| crystal | space group | theory | formation energy per atom [eV atom⁻¹] | measured |
|---|---|---|---|---|
| SrNb2O4 | Pnma | DFT (r2SCAN) | -2.61 | - |
| K3Mo4O12 | R-3 | hybrid DFT (HSE06) | -2.04 | - |
| Sr2ScV2O9 | P2_1/m | DFT (r2SCAN) | -2.98 | - |
| zinc(II) nitrate | I-42d | r²SCAN+U+rVV10 | -0.63 | Zn(NO3)2 (Pa-3): formation enthalpy = -483.7 kJ/mol, or -0.557 eV/atom (298 K) |
| YIrAl | Pnma | revTPSS | -0.86 | - |
| Cu3GaAl10O18 | C2/m | DFT (r2SCAN) | -2.79 | - |
| Hf4Ta2TlPbB8 | P3m1 | DFT (r2SCAN) | -0.74 | - |
| Zr5Al4 | P6_3/mcm | DFT (r2SCAN) | -0.46 | formation enthalpy = -468 kJ/mol (Knudsen effusion) |
| Zr6Ge2Si9P | P-1 | DFT (r2SCAN) | -0.66 | - |
| stannous sulfate | Cmcm | DFT (r2SCAN) | -1.39 | SnSO4 (Pnma): formation enthalpy = -887 kJ/mol |
| praseodymium orthotantalate | P2_1/c | DFT (r2SCAN) | -3.46 | - |
| TlAcW2O8 | I-4 | DFT (r2SCAN) | -2.57 | - |
| AgCuMgSiTe3Se | Pc | r²SCAN+rVV10 | -0.38 | - |
| MgIn10Se8S8 | R-3m | DFT (r2SCAN) | -0.77 | - |
| Ta9O21(AsO4) | I-4 | DFT (r2SCAN) | -2.93 | - |
| TaNb3N4 | P-6m2 | DFT (r2SCAN) | -1.33 | - |